Calculated properties

When germanium(IV) nitride (Ge₃N₄) in I4̄3d is calculated with PBE, the cell volume per atom is 11.6 Å^3/atom.
We ran r²SCAN+D3(BJ) on ordered Ga₀.₇₅Al₀.₂₅As in P4̄m2 (ε_biax = -1% in the (001) plane) and found that its cell volume per atom is 22.2 Å^3/atom.
When Mo1 N2 Ti1 in P6̄ is calculated with PBEsol, the cell volume per atom is 10.3 Å^3/atom.
We ran PBEsol on alpha-TeO2 in P41212 (-2.4% uniaxial strain along [110]) and found that its cell volume per atom is 14.1 Å^3/atom. Experiment gives unstrained TeO2 (P41212) a volume of 14.66 Å³/atom (diffraction).
When TiGeO4 in Cmmm (at 5 GPa) is calculated with PBEsol, the cell volume per atom is 9.7 Å^3/atom.
When Ti3NbCo12 in Cmmm (at 10 GPa) is calculated with PET-OMAD-S (machine-learned potential), the cell volume per atom is 10.7 Å^3/atom.
When bismuth phosphide (BiP) in P6̄m2 is calculated with PBEsol, the cell volume per atom is 24.2 Å^3/atom.
When chromium(VI) oxide (CrO₃) in Ama2 is calculated with PET-OMAD-S+D3(BJ) (machine-learned potential), the cell volume per atom is 13.8 Å^3/atom. Experiment gives CrO3 (Ama2) a volume of 14.71 Å³/atom (diffraction).
When TaSi3C2Ge2 in P3m1 (at 6 GPa) is calculated with rev-vdW-DF2, the cell volume per atom is 14.2 Å^3/atom.
When Hf1 Nb3 Si4 in Pmmm (16 GPa) is calculated with PET-MAD-S 1.6 (machine-learned potential), the cell volume per atom is 14.7 Å^3/atom.
We ran PBEsol on Au1 Cu1 Li4 Sb2 in R3m and found that its cell volume per atom is 16.2 Å^3/atom.
When Ag1 Cu1 In1 Sn1 in Pm is calculated with PET-OMAD-S (machine-learned potential), the cell volume per atom is 19.5 Å^3/atom.
We ran SevenNet-0+D3(BJ) (machine-learned potential) on Si3N4 in P63/m (at 15 GPa, started as P63/m) and found that its cell volume per atom is 9.9 Å^3/atom. As measured, Si3N4 (P63/m) at ambient pressure has a volume of 10.39 Å³/atom (200 K, diffraction).
When C3 Ge2 Pb1 in P3m1 is calculated with PBEsol, the cell volume per atom is 13.9 Å^3/atom.
We ran PBE on AgCu3O2 in R-3m (at 16 GPa) and found that its cell volume per atom is 12.7 Å^3/atom.
We ran PET-MAD-S 1.6 (machine-learned potential) on Bi2 Cd1 in I4₁22 and found that its cell volume per atom is 35.2 Å^3/atom.
We ran PBEsol on Sb1 Se2 Te2 V1 in P2/m and found that its cell volume per atom is 25.6 Å^3/atom.
We ran PET-OMat-S (machine-learned potential) on Cr1 Hf2 N3 in P3̄m1 (ε_biax = +1.5% in the (0001) plane) and found that its cell volume per atom is 10.8 Å^3/atom.
When Ag1 Co1 Cu1 Sn1 in F4̄3m is calculated with MACE-MPA-0 (machine-learned potential), the cell volume per atom is 15.4 Å^3/atom.
When Ge2 N2 O1 in Cmc2₁ (+2% uniaxial strain parallel to [010]) is calculated with PET-OMat-S (machine-learned potential), the cell volume per atom is 14.5 Å^3/atom. In experiments on unstrained Ge2 N2 O1 (Cmc21), the volume is 13.68 Å³/atom (diffraction).
We ran CHGNet 0.3.0 (machine-learned potential) on Ge1 N4 Sn2 Zn1 in I4̄ (ε_biax = -0.8% in the (001) plane) and found that its cell volume per atom is 14.2 Å^3/atom.
When Hf1 Se8 Ta1 Zr2 in C2/m is calculated with rev-vdW-DF2, the cell volume per atom is 24.5 Å^3/atom.
When PHF2 in P212121 (-1.5% biaxial strain in the (001) plane) is calculated with PET-OMat-S+D3(BJ) (machine-learned potential), the cell volume per atom is 12.5 Å^3/atom.
We ran GFN1-xTB (tight binding) on copper (Cu) and found that its cell volume per atom is 14.0 Å^3/atom. In the lab, it shows a volume of 11.81 Å³/atom (diffraction).